{"formula": "TiVC2", "sg": "R-3m", "xc": "r²SCAN+rVV10", "density of states within about 0.2 eV of the Fermi level [states/eV per atom]": 0.410, "mean Fermi velocity [10⁵ m/s]": 4.235}
{"formula": "TaHf3Si3Ge", "sg": "Pm", "xc": "PBEsol", "volume [Å³/atom]": 16}
{"formula": "Ni6Ge2P", "sg": "P-62m", "case": "at 4 GPa", "xc": "PBEsol", "density of states within about 0.2 eV of the Fermi level [states/eV per atom]": 0.220}
{"formula": "TiCl4", "sg": "P2/c", "case": "-0.8% biaxial strain in the (001) plane", "xc": "rev-vdW-DF2", "calculated smallest direct gap [eV]": 2.356}
{"formula": "Sr2TiMoO6", "sg": "I4/m", "xc": "rSCAN", "density of states within about 0.2 eV of the Fermi level [states/eV per atom]": 0.348, "spin polarisation near the Fermi level [%]": 50.59}
{"formula": "MnCoSn2O6", "sg": "R3", "case": "+3% biaxial strain in the (0001) plane", "xc": "rigid-ion Morse (force field)", "remark": "not the ground state", "energy relative to the unstrained cell [meV/atom]": 18.45, "mean in-plane stress, positive in tension [GPa]": 8.315}
{"formula": "GaAlO3", "sg": "R32", "xc": "LDA", "density [g/cm³]": 5.387, "mean distance to the nearest neighbour [Å]": 1.883, "lattice constant a [Å]": 4.854, "lattice constant c [Å]": 13.12, "mean distance from the Ga site to its 6 nearest neighbours [Å]": 1.981}
{"formula": "MgCd3Zn2O6", "sg": "P3m1", "xc": "PBEsol", "remark": "doubtful: it includes the strain energy of another functional's geometry", "formation energy [eV/atom]": -1.4}
{"formula": "cristobalite-type GeO2", "sg": "P41212", "case": "+0.5% uniaxial strain along [110]", "xc": "PBEsol", "remark": "without LO-TO splitting", "highest zone-center phonon frequency [cm-1]": 908, "experiment": "unstrained GeO2 (rutile-type, P42/mnm): highest zone-centre phonon 873 cm⁻¹ (300 K, micro-Raman spectroscopy)"}
{"formula": "WSeTe", "sg": "P63mc", "xc": "LDA", "mean electron effective mass [m_e]": 0.42}
{"formula": "MoReS4", "case": "two-dimensional crystal", "xc": "LDA (VWN)", "density of states within about 0.2 eV of the Fermi level [states/eV per atom]": 0.552}
{"formula": "Hf2S3Se", "sg": "P3m1", "xc": "rSCAN", "remark": "doubtful: it includes the strain energy of another functional's geometry", "formation energy [eV/atom]": -1.8}
{"formula": "TlSrWNbO6", "sg": "F-43m", "case": "on the lattice of KSrWNbO6", "xc": "PBEsol", "density of states within about 0.2 eV of the Fermi level [states/eV per atom]": 0.241}
{"formula": "PdTa2S2Se4", "sg": "C2/m", "xc": "LDA", "density of states within about 0.2 eV of the Fermi level [states/eV per atom]": 0.196}
{"formula": "Cd2BeSSe2", "sg": "I-4m2", "xc": "r²SCAN", "formation energy [eV/atom]": -0.8}
{"formula": "tetragonal perovskite RbTaO3", "sg": "P4mm", "xc": "GW (G0W0 from PBE)", "calculated smallest direct gap [eV]": 4.151}